Calculations on NbW<sub>2</sub>MoSe<sub>8</sub> [Imm2, #44] (external pressure of 3 GPa) with DFT-LDA yield an average volume per atom of 18.9 Å^3/atom. Calculations on ordered NiGe<sub>0.25</sub>Si<sub>0.75</sub> [R3, #146] ((10-10) in-plane biaxial strain of +3%) with GGA-PBE yield a calculated band gap E<sub>g</sub> of 0.00 eV. With GGA-PBE, we obtain for Zr5Al2C3 [R-3m] an average volume per atom of 16.6 Å^3/atom. With RPBE, we obtain for WMoIrAg [Pmm2, #25] (constrained to the WMoIrCu lattice) an average DOS within approximately ±0.2 eV of the Fermi level of 0.632 states/eV per atom and a mean carrier speed at the Fermi energy of 4.200 10⁵ m/s. Calculations on TiTaAl4 [Amm2] (-2% biaxial strain in the (010) plane) with GGA-PBE yield an average DOS within approximately ±0.2 eV of the Fermi level of 0.414 states/eV per atom, a strain energy of 9.906 meV per atom and a mean in-plane stress (negative in compression) of -5.142 GPa. With r²SCAN, we obtain for Ga3YN4 [Cm] a CBM effective mass of 0.18 m_0. Calculations on ordered Na<sub>0.4</sub>Li<sub>0.6</sub>F [I4/mmm, #139] with GGA-PBE yield a CBM effective mass of 0.75 m_0. With GGA-PBE, we obtain for ordered Ge<sub>0.5</sub>Si<sub>0.5</sub>O<sub>2</sub> [P2<sub>1</sub>/c, #14] ((010) in-plane biaxial strain of -2.4%) a harmonic average of the effective mass of holes over crystal directions of 1.462 m_0, a strain energy of 14.97 meV per atom and a mean in-plane stress (negative in compression) of -11.29 GPa. In the lab, In0.5Al0.5P (alloy, F-43m) shows a smallest direct gap of 2.69 eV (film, 5 K). Calculations on CuPt-ordered In<sub>0.5</sub>Al<sub>0.5</sub>P [R3m, #160] ((0001) in-plane biaxial strain of -1.5%) with DFT-LDA yield a calculated min. direct gap of 1.685 eV. Calculations on K<sub>2</sub>TaSbO<sub>6</sub> [P4/mmm, #123] with GGA-PBEsol yield a Θ<sub>D</sub> (elastic) of 628.9 K. Calculations on In3AlO6 [R3] (+1.2% biaxial strain in the (0001) plane) with MACE-MPA-0 (machine-learned potential) yield an average volume per atom of 12.1 Å^3/atom. Calculations on double perovskite strontium copper tungstate (+1.5% axial strain in the [100] direction) with SevenNet-0 (machine-learned potential) yield a strain energy of 1.198 meV per atom and a uniaxial tensile stress (negative in compression) of 1.949 GPa. With GGA-PBEsol, we obtain for Ga3P2As [Imm2] an aggregate shear-wave velocity V<sub>S</sub> of 3.296 km s⁻¹ and a Θ<sub>D</sub> (elastic) of 395.1 K. With SevenNet-l3i5 (machine-learned potential), we obtain for MnPtNi<sub>2</sub> [Pmmm, #47] (remark: not the ground state) an average volume per atom of 12.5 Å^3/atom. Calculations on ordered In<sub>0.25</sub>Ga<sub>0.25</sub>Al<sub>0.5</sub>As<sub>0.25</sub>P<sub>0.5</sub>Sb<sub>0.25</sub> [Pm, #6] (+2.25% shear deformation between [001] and [010]) with GGA-PBEsol (remark: doubtful: the gap is so narrow that the bands may be inverted) yield a harmonic average of the effective mass of holes over crystal directions of 0.159 m_0. With AM05, we obtain for strontium aluminum niobate [I4/m, #87] (remark: doubtful) a harmonic average of the effective mass of holes over crystal directions of 1.189 m_0. With GGA-PBE, we obtain for BaCu<sub>2</sub>PBr [I4mm, #107] ((001) in-plane biaxial strain of +2%) a length of lattice vector a of 4.229 angstrom, a cell length c of 14.35 angstrom, a density of 4.856 g/cm3, a mean NN distance of 2.725 angstrom, a shortest P nearest-neighbour distance of 2.243 angstrom and a maximum first-shell P–neighbour separation r<sub>max</sub> of 2.243 angstrom. With PET-MAD-S 1.6 (machine-learned potential), we obtain for Ge<sub>5</sub>Si [P-3m1, #164] a G<sub>H</sub> of 39.78 GPa, an isotropic Young's modulus in the Voigt–Reuss–Hill (VRH) scheme of 99.66 GPa, an elastic stiffness constant C<sub>11</sub> of 126.2 GPa, an elastic stiffness constant C<sub>12</sub> of 41.59 GPa, an elastic stiffness constant C<sub>13</sub> of 34.13 GPa and an elastic stiffness constant C<sub>33</sub> of 132.1 GPa. Calculations on Ta<sub>2</sub>Br [C2/m, #12] (constrained to the Ta<sub>2</sub>Cl lattice) with r2SCAN+SOC yield a calculated band gap E<sub>g</sub> of 0.00 eV. Calculations on ordered PtGe<sub>0.25</sub>Si<sub>0.75</sub> [Pm, #6] ((100) in-plane biaxial strain of -2.4%) with r²SCAN yield an average volume per atom of 15.1 Å^3/atom. Calculations on TaNb2V3N6 [Pm] (-1% uniaxial strain along [010]) with GGA-PBEsol yield a maximum first-shell Nb–neighbour separation r<sub>max</sub> of 2.229 angstrom and a mean strain normal to the load axis of 0.226 %. Calculations on delta-tungsten mononitride with GGA-PBEsol yield an average DOS within approximately ±0.2 eV of the Fermi level of 0.490 states/eV per atom and a mean carrier speed at the Fermi energy of 7.344 10⁵ m/s. With MACE-MPA-0+D3(BJ) (machine-learned potential), we obtain for ilmenite cadmium metastannate [R-3, #148] ((10-10) in-plane biaxial strain of +1%) an average volume per atom of 13.4 Å^3/atom. With GGA-PBE, we obtain for ZrMn<sub>2</sub> Laves phase a total magnetic moment per atom of 0.36 μB per atom.